Simulation summary

B2 CdSc [Pm$\bar{3}$m], (110) surface plane, t$_{film}$ = 14.8 Å by WC (remark: doubtful: it includes the strain energy of another functional's geometry) -> surface energy 1.3 J/m²
barium germanate [P2$_1$2$_1$2$_1$], (001) surface plane, t$_{film}$ = 6.4 Å by rigid-ion Morse (force field) -> surface energy 0.5 J/m²
W2MoS4Se2 [Cm] by PBE+D3(BJ) -> volume 18 Å³ per atom
GaIn$_3$SSe$_3$ [P3m1], neutral point defect Ga$_{\mathrm{S}}$, 32 atoms per supercell, pure elements as reference by PET-OMat-S+D3(BJ) (machine-learned potential) -> defect formation energy 2.2 eV
AlInPSb [P3m1], neutral point defect V$_{\mathrm{P}}$, 36 atoms per supercell, pure elements as reference by PET-OMat-S (machine-learned potential) -> defect formation energy 2.5 eV
HfTi3 [Imm2], (100) surface, 7.5 Å film by PET-MAD-S 1.6 (machine-learned potential) -> surface energy 2.1 J/m²
chromium(III) bromide, 2D sheet by WC -> electron affinity 4.5 eV
cobalt nickel silicide Co$_2$NiSi$_6$ [Immm], (100) surface plane, t$_{film}$ = 5.6 Å by PBEsol -> work function 5.0 eV
zinc-blende GaAs [F-43m] by PBEsol -> longitudinal speed of sound in a polycrystal 4.889 km/s, transverse speed of sound in a polycrystal 2.853 km/s, elastic Debye temperature 332.6 K [measured: longitudinal speed of sound 5.15 km/s (acoustic velocity for backward Brillouin scattering), transverse speed of sound 3.35 km/s (300 K), Debye temperature 344 K (cubic)]
PtAu intermetallic [R$\bar{3}$m] by PBE -> density of states within about 0.2 eV of the Fermi level 0.601 states/eV per atom, mean Fermi velocity 6.246 10⁵ m/s
calcite (calcium carbonate), neutral point defect V$_{\mathrm{C}}$, 40 atoms per supercell, pure elements as reference by PBEsol -> defect formation energy 10.2 eV
MgInAlO4 [R3m] by SevenNet-l3i5 (machine-learned potential) -> elastic constant C44 64.12 GPa, Poisson's ratio (Hill average) 0.321, longitudinal speed of sound in a polycrystal 7.016 km/s, transverse speed of sound in a polycrystal 3.604 km/s, elastic Debye temperature 531.8 K
magnesium germanium phosphide [Pna2$_1$], (010) surface plane, t$_{film}$ = 8.2 Å by PET-MAD-S 1.6 (machine-learned potential) -> surface energy 0.7 J/m²
cristobalite-type boron arsenate, (100) surface plane, t$_{film}$ = 4.5 Å by HSE06@PBE -> ionization potential 7.7 eV
3C-silicon carbide [F$\bar{4}$3m], (110) surface plane, H-terminated 6.2 Å slab by PBEsol+D3 -> computed band gap 2.4 eV [measured: bulk SiC (cubic 3C zincblende, F-43m): band gap 2.4 eV]
tantalum titanium silicide TaTiSi$_2$, (100) thin film, approximately 7 Å thick, indexed in the unit cell of the ordered structure by PBEsol -> density of states within about 0.2 eV of the Fermi level 0.721 states/eV per atom